Computed values

With DFT-r2SCAN, we obtain for Li2MnTeSe (space group I212121) a V/N of 23.5 Å³/atom. Calculations on Lu2O(SeO3)2 (space group P42/ncm) with DFT-HSE06 yield a formation enthalpy of -2.16 eV atom⁻¹. With DFT-PBE, we obtain for thiospinel FeSc2S4 a V/N of 20.6 Å³/atom. When FeSc2S4 (Fd-3m) is measured, the volume is 20.82 Å³/atom (diffraction). With r2SCAN+rVV10, we obtain for HfP2 (space group Pnma) a shear elastic modulus of 96 GPa and a Young's modulus E of 234 GPa. With r2SCANh, we obtain for rhombohedral perovskite BiAlO3 a total magnetic moment per atom of 0.00 μ_B/atom. Calculations on Y2CoGe2 (space group C2/m) with DFT-r2SCAN yield a largest local moment of 1.20 μ_B, a μ_0M_s of 0.06 T, a modulus of the electron spin polarization P(EF) of 59 % and an energy gain of the FM state over the most stable alternative spin configuration of 5 meV per magnetic atom. Calculations on CsNdTe2 (space group R-3m) with DFT-PBE (remark: 4f levels left out) yield a theoretical band gap Eg of 1.29 eV. With DFT-r2SCAN, we obtain for SrLaNiO4 (space group Cmcm) a total magnetic moment per atom of 0.00 μ_B/atom. Calculations on FeCo2P6 (space group P21/c) with DFT-HSE06 yield a theoretical band gap Eg of 1.01 eV. Calculations on KBO2 (space group I-42d) with DFT-r2SCAN yield an ε_elec from r2SCAN of 2.93. With DFT-PBE, we obtain for K4ZnAs2 (space group R-3m) a ρ of 2.35 g cm⁻³, an energy relative to the most stable decomposition products of -68 meV per atom and an energy of cohesion of 1.97 eV atom⁻¹. Calculations on ZrH (space group P42/m) with DFT-r2SCAN yield a formation enthalpy of -0.42 eV atom⁻¹. With r2SCAN+U+rVV10, we obtain for VMoO5 (space group P4/n) a V/N of 12.6 Å³/atom. Measurements on it find a volume of 13.30 Å³/atom (diffraction). With DFT-r2SCAN, we obtain for LiSbO3 (space group Pnna) a V/N of 10.8 Å³/atom. Measurements on it find a volume of 10.78 Å³/atom (diffraction). Calculations on Ra2LaPaO6 (space group R-3) with DFT-r2SCAN yield a ρ of 8.23 g cm⁻³, an energy relative to the most stable decomposition products of -79 meV per atom and an energy of cohesion of 6.54 eV atom⁻¹. Calculations on LiRhH3 (space group Pm-3m) (species: H2) with DFT-r2SCAN yield an average H2 desorption energy for complete release of 1.00 eV per molecule and a relative mass loss Δm/m0 on full H2 removal of 2.68 %. Calculations on CoMnFe2O6 (space group R3) with r2SCAN+U yield a formation enthalpy of -1.68 eV atom⁻¹. With DFT-r2SCAN, we obtain for Mn3Co2RuAs3 (space group Amm2) a formation enthalpy of -0.30 eV atom⁻¹. With DFT-r2SCAN, we obtain for CsCuF4 (space group P4/nmm) a formation enthalpy of -2.16 eV atom⁻¹. With r2SCAN+U+rVV10, we obtain for Cs2LiMnCl6 (space group I4/mmm) a ρ of 3.48 g cm⁻³ and an energy relative to the most stable decomposition products of 13 meV per atom. With DFT-r2SCAN, we obtain for cubic perovskite SrCrO3 (space group Pm-3m) a largest local moment of 1.59 μ_B, a μ_0M_s of 0.00 T, a modulus of the electron spin polarization P(EF) of 0.0 % and an energy gain of the FM state over the most stable alternative spin configuration of -79 meV per magnetic atom. When SrCrO3 (tetragonal perovskite, P4/mmm) is measured, the ordered moment is 0.8 μB (for Cr, minority tetragonal phase). With r2SCAN+D4, we obtain for P4O6S2 (space group C2/c) a V/N of 17.1 Å³/atom. Calculations on SrBiCuTe3 (space group Cmcm) with r2SCAN+rVV10 yield a ρ of 6.84 g cm⁻³ and an energy of cohesion of 3.44 eV atom⁻¹. Calculations on MgZr (space group P63/mmc) with r2SCAN+rVV10 yield a V/N of 22.4 Å³/atom. With DFT-r2SCAN, we obtain for SrFeO2Cl (space group Pnna) a ρ of 4.18 g cm⁻³, an energy relative to the most stable decomposition products of 31 meV per atom and an energy of cohesion of 5.03 eV atom⁻¹. Calculations on KOsCl6 (space group F-43m) with DFT-HSE06 yield a theoretical band gap Eg of 2.03 eV. With DFT-r2SCAN, we obtain for KFeAs2 (space group Cm) a formation enthalpy of -0.37 eV atom⁻¹. With the learned potential PET-MAD, at its own relaxed structure and not DFT's, we obtain for Hg5O2Cl2 (space group P-1) an equilibrium volume predicted by a machine-learned interatomic potential of 23.16 Å³/atom, a formation energy ΔEf with structures relaxed and evaluated by a machine-learned interatomic potential of -0.441 eV atom⁻¹ and a formation energy with respect to competing phases, with relaxations and energies from the same ML interatomic potential of 69 meV per atom. With DFT-r2SCAN, we obtain for Zr2CS MAX phase a formation enthalpy of -1.48 eV atom⁻¹. With r2SCAN+U, we obtain for RaFeF5 (space group P21) a V/N of 14.9 Å³/atom. With r2SCAN+U, we obtain for Mn2VO6 (space group P-421m) a theoretical band gap Eg of 0.44 eV. Calculations on YMn2O5(OH) (space group Cm) with r2SCAN+rVV10 yield a ρ of 4.85 g cm⁻³, an energy relative to the most stable decomposition products of 9 meV per atom and an energy of cohesion of 5.50 eV atom⁻¹.